First-principles data

KMnP (P4/nmm) by r2SCAN+rVV10 => volume per atom 22.3 Å^3/atom; vs expt.: volume = 22.77 Å³/atom (diffraction)
AlSeI (No. 31) by r2SCAN+rVV10 => volume per atom 31.3 Å^3/atom
ZrIrP (P-62m) by r²SCAN => volume per atom 15.5 Å^3/atom
MAX-phase Ti2GaN by r²SCAN => volume per atom 12.9 Å^3/atom